Computed values

When U2SbN2 (I4/mmm) is calculated with PET-OMat-S (machine-learned potential), the V/N is 18.5 Å³/atom. When it is measured, the volume is 18.70 Å³/atom (diffraction).
We ran DFT-PBEsol on Co3NiB4 (Cm) and found that its V/N is 7.6 Å³/atom.
When Mg6CrWN8 (Cm) is calculated with DFT-HSE06, the V/N is 11.9 Å³/atom.
When Sc3RuCoAlGa3 (P-6) is calculated with optPBE-vdW, the V/N is 16.8 Å³/atom.
When ordered Mg2Si0.5Ge0.5Se4 (F-43m) is calculated with DFT-PBEsol, the V/N is 22.4 Å³/atom.
We ran DFT-PBEsol on Ta3IrRh2 (P4/mmm) and found that its V/N is 15.5 Å³/atom.
When RbAgZnS2 (Cmme) is calculated with optB88-vdW, the V/N is 24.9 Å³/atom.
We ran DFT-PBEsol on tricobalt boride (I-42m) and found that its V/N is 8.9 Å³/atom. As measured, Co3B (Pnma) has a volume of 9.54 Å³/atom (diffraction).
We ran SevenNet-l3i5 (machine-learned potential) on ordered Sr0.5Ca0.5Se0.5S1.5 (Aem2) and found that its V/N is 23.5 Å³/atom.
When La4RuCuAu2 (Pmm2) is calculated with DFT-r2SCAN, the V/N is 26.2 Å³/atom.
When Ru2Co3 (C2/m) is calculated with DFT-PBEsol, the V/N is 11.4 Å³/atom.
We ran r2SCAN+D3(BJ) on HfTi2Se6 (P-31c) and found that its V/N is 22.9 Å³/atom.
We ran optB88-vdW on Ca2CuSb (I4/mmm) and found that its V/N is 25.5 Å³/atom.
We ran PET-OMAD-S (machine-learned potential) on hexagonal zinc telluride (P6_3mc) and found that its V/N is 28.0 Å³/atom. As measured, it has a volume of 27.59 Å³/atom (diffraction).
We ran r2SCAN+SOC on ordered Hg0.5Zn0.5Se0.5Te0.5 (Pmn2_1) and found that its V/N is 28.4 Å³/atom.
When aluminum antimonide (P6_3/mmc) is calculated with MACE-MPA-0 (machine-learned potential), the V/N is 23.7 Å³/atom. In the lab, AlSb (F-43m) shows a volume of 28.86 Å³/atom (diffraction).